We ran DFT-LDA on Mg4AuBi2Sb3 (Pm) (+1.2% uniaxial strain along [100]) and found that its calculated bandgap is 0.00 eV.

When InBPAs (R3m, No. 160) is calculated with DFT (PBEsol) (remark: doubtful: the gap is so narrow that the bands may be crossed or inverted), the calculated bandgap is 0.06 eV.

When gallium germanide (GaGe) (P63mc, No. 186) is calculated with MS2, the calculated bandgap is 0.00 eV.

Experimentally, unstrained ZnTe (F-43m) has a band gap of 2.26 eV (bulk). When zinc telluride (ZnTe) (F-43m, No. 216) (ε_biax = -0.5% in the (001) plane) is calculated with HSE06@PBE, the calculated bandgap is 1.91 eV.

When InGaAlAs3 (P3m1) (+0.75% uniaxial strain along [11-20]) is calculated with revPBE (remark: doubtful: so small a gap may close between the k-points), the calculated bandgap is 0.06 eV.

We ran HSE03 on cadmium aluminum tin oxide (Cd3Al2SnO8) (Cm, No. 8) and found that its calculated bandgap is 2.19 eV.

When Pb2NbTiO6 (R3m) is calculated with DFT (r2SCAN), the calculated bandgap is 0.00 eV.

We ran PW91 on NaHfAl4 (Pm) and found that its calculated bandgap is 0.00 eV.

As measured, ScNbO4 (P2/c) has an optical gap of 4.8 eV (from a fit with excitons, not a Tauc plot, at room temperature, by diffuse reflectance, on a powder). We ran GW (G₀W₀@PBE) on scandium niobate (ScNbO4) (P-4m2, No. 115) and found that its calculated bandgap is 2.91 eV.

When Na2SiMoO6 (R3, No. 146) (at the lattice parameters of Na2TiMoO6) is calculated with LAK, the calculated bandgap is 1.81 eV.

When ZrHf2SSe5 (P3m1, No. 156) is calculated with HSE06@PBE, the calculated bandgap is 1.18 eV.

When barium cerium zirconium oxide (Ba2CeZrO6) (P4/mmm, No. 123) is calculated with DFT (PBEsol), the calculated bandgap is 2.31 eV.

When lutetium bismuth gallium oxide (LuBiGa2O6) (P-3m1, No. 164) is calculated with revPBE, the calculated bandgap is 1.75 eV.

We ran r²SCAN+rVV10 on CdZnSeTe (P3m1) (-4.5% uniaxial strain along [1-100], other dimensions held) and found that its calculated bandgap is 1.04 eV.

We ran DFT-LDA on ordered Sn0.25Ge0.5Si0.25O2 (Cmmm, No. 65) (-1% uniaxial strain parallel to [100]) and found that its calculated bandgap is 1.78 eV.

When ordered CoNiSn0.5Si3.5 (Fmm2, No. 42) (at the lattice parameters of Co2Ni2Si7Ge) is calculated with DFT (PBE), the calculated bandgap is 0.00 eV.